Calculated properties

[PET-OMat-S (machine-learned potential)] NaCuH2S2 [Pccm]: volume = 16.8 Å³/atom
[PBE] SnSi4Ge11 [Pm]: volume = 23.7 Å³/atom
[PBE] Na4Fe3ZnAs4 [Pmm2], +0.5% uniaxial strain along [100]: longest distance from Fe to its first shell of neighbours = 2.894 Å, mean transverse strain = -0.164 %
[PBE] Re2MoO9 [P4/mmm], -3% uniaxial strain along [110]: lattice constant a = 3.781 Å, lattice constant c = 11.42 Å, density = 6.235 g/cm³, mean distance to the nearest neighbour = 1.886 Å, shortest distance from Re to its first shell of neighbours = 1.871 Å, longest distance from Re to its first shell of neighbours = 1.905 Å
[PW91] Mg2CdZnO4 [P4/mmm]: volume = 11.1 Å³/atom
[LDA] Sc2Ge2Se5 [P-3m1]: hole mass (harmonic mean over directions) = 0.660 m_e
[PBE] TiO2 (titanium(IV) oxide) [P3221]: theoretical band gap = 3.37 eV [lab value: TiO2 (anatase, I41/amd): band gap 3.2 eV (bulk)]
[PET-OMat-S (machine-learned potential)] ScGa2Al3N6 [Cm]: lowest optical phonon at the zone centre (negative if imaginary) = 142.8 cm⁻¹
[PET-OMAD-S (machine-learned potential)] SnGeS2 [R3m] (remark: without LO-TO splitting): highest zone-center phonon = 278 cm-1
[SevenNet-l3i5 (machine-learned potential)] Ni4InSi [P-6m2]: volume = 12.3 Å³/atom
[PBE] SnSi3O8 [C2/m], +2% uniaxial strain along [010], other dimensions held: energy relative to the unstrained cell = 6.111 meV/atom, uniaxial stress, positive in tension = 10.82 GPa
[SevenNet-0 (machine-learned potential)] α-MnTe [P63/mmc], +0.8% biaxial strain in the (0001) plane (remark: doubtful: it relaxed to a cell whose proportions differ from the given one's by over 8%): energy relative to the unstrained cell = 0.901 meV/atom, mean in-plane stress, positive in tension = 0.788 GPa
[PBE] NaNdS2 [R-3m]: volume = 24.5 Å³/atom
[PBE] Mg10TlIn [C2], -3.6% biaxial strain in the (001) plane: volume = 22.6 Å³/atom
[Stillinger-Weber (force field)] Cd3ZnS3Se [P3m1]: bulk modulus = 65 GPa
[PBE] hcp yttrium [P63/mmc], -1.2% biaxial strain in the (0001) plane: density of states within about 0.2 eV of the Fermi level = 2.035 states/eV per atom, energy relative to the unstrained cell = 3.061 meV/atom, mean in-plane stress, positive in tension = -1.076 GPa
[MACE-MPA-0 (machine-learned potential)] CeOCl (cerium(III) oxychloride) [P4/nmm]: volume = 18.8 Å³/atom [lab value: volume 19.08 Å³/atom (diffraction)]
[r2SCAN] InGa3Sb4 [P3m1]: density = 5.522 g/cm³, mean distance to the nearest neighbour = 2.691 Å, lattice constant a = 4.399 Å, lattice constant c = 29.11 Å, mean distance from the Sb site to its 4 nearest neighbours = 2.707 Å
[PET-OMat-S (machine-learned potential)] ZrScAuGa [F-43m]: volume = 19.7 Å³/atom
[PET-OMAD-S (machine-learned potential)] CdZnTe2 [R3m], on the lattice of HgZnTe2 (remark: without LO-TO splitting): highest zone-center phonon = 177 cm-1
[non-SCC DFTB (tight binding)] Si5C3 [Cm], +1.5% shear strain between [001] and [010]: energy relative to the unstrained cell = 1.092 meV/atom, shear stress = 0.790 GPa
[PBEsol] TiRuO3 [R3c], -1% biaxial strain in the (0001) plane: volume = 9.9 Å³/atom
[MACE-MPA-0 (machine-learned potential)] FeZn5O6 [Cm]: shear modulus (Hill average) = 33.29 GPa, Young's modulus (Hill average) = 91.73 GPa, Poisson's ratio (Hill average) = 0.378, longitudinal speed of sound in a polycrystal = 5.670 km/s, transverse speed of sound in a polycrystal = 2.513 km/s, elastic Debye temperature = 363.2 K
[PBE+D3(BJ)] WMo2VS8 [P3m1], -1.5% biaxial strain in the (0001) plane: strain normal to the (0001) plane = 0.526 %